Calculated properties

When rhombohedral Pd3K2O4 (space group #166) is calculated with DFT-r2SCAN, the electronic dielectric constant is 4.48, the min. optical phonon freq. is 36 cm⁻¹, the highest zone-centre vibrational frequency including the LO shift is 575 cm⁻¹ and the frequency of K vibrating in phase with its periodic images is 101 cm⁻¹. When tetragonal Sn2Ru (space group #140) is calculated with r2SCAN+rVV10, the atomic volume is 19.4 Å^3/atom. As measured, it has a volume of 19.37 Å³/atom (diffraction). When orthorhombic WPaB2 (space group #62) is calculated with DFT-r2SCAN, the rms electron velocity at the Fermi level is 1.97 10⁵ m/s. We ran DFT-r2SCAN on cubic NaKSiF6 (space group #216) and found that its atomic volume is 13.8 Å^3/atom. In experiments on NaKSiF6 (Pnma), the volume is 13.94 Å³/atom (diffraction). We ran r2SCAN+rVV10 on Y2AsO4(N3) (space group C2) and found that its net magnetization is 0.00 μ_B/atom. When monoclinic MgLi2SiS4 (space group #7) is calculated with DFT-r2SCAN, the density is 1.99 g/cm^3, the formation energy with respect to competing phases is -8 meV atom⁻¹ and the energy of cohesion is 4.01 eV atom⁻¹. When orthorhombic TaNCl2 (space group #44) is calculated with DFT-r2SCAN, the electronic dielectric constant is 6.38. We ran DFT-r2SCAN on NbIr4ZnB4 (space group P1) and found that its atomic volume is 11.5 Å^3/atom. We ran DFT-r2SCAN on trigonal AlFe2 (space group #164) and found that its net magnetization is 1.60 μ_B/atom. We ran DFT-PBEsol on cubic Al2Pd (space group #225) (wavelength: 633, thickness: 10) and found that its minimum plasma frequency over polarization directions is 8.37 eV, its plasma frequency anisotropy ωp,mid/ωp,max along the principal axes is 1, its energy width ΔE of the transparent range above the lowest plasmon resonance is 0.00 eV, its optical reflectance for 633 nm light is 90 %, its plasmonic quality factor −ε1/ε2 at 633 nm is 4.55 and its CIE 1976 lightness (L*) is 91. When NaLiSO4 (space group P1) is calculated with r2SCAN, harmonic, the min ω_opt(Γ) (r2SCAN, < 0 if imaginary) is 68 cm⁻¹, the highest Γ-point phonon frequency without LO-TO splitting (r2SCAN) is 1137 cm⁻¹, the softest cell-doubling zone-boundary phonon in r2SCAN (imaginary frequencies given as negative) is -41 cm⁻¹, the r2SCAN most negative phonon frequency (0 if no imaginary modes) is -41 cm⁻¹ and the maximum phonon energy ħω_max (r²SCAN) is 1224 cm⁻¹. We ran r2SCAN's bands with HSE06's correction to the gap (with spin-orbit coupling) on PtUO4 (space group Immm) (temperature: 600, doping: 20) and found that its calculated CBM − VBM energy difference with spin-orbit interaction (negative for overlap) is 1.61 eV. We ran DFT-r2SCAN on orthorhombic SnRb2O3 (space group #63) and found that its net magnetization is 0.00 μ_B/atom. We ran DFT-r2SCAN on UN (space group R-3m) and found that its atomic volume is 14.8 Å^3/atom. In the lab, UN (Fm-3m) shows a volume of 14.62 Å³/atom (diffraction). When SrSn4 (space group Cmcm) is calculated with r2SCAN, from the optical spectrum, the free-carrier plasma frequency ωp is 5.47 eV. We ran DFT-HSE06 on monoclinic NbO3CN (space group #5) and found that its calculated VBM–CBM gap is 3.36 eV.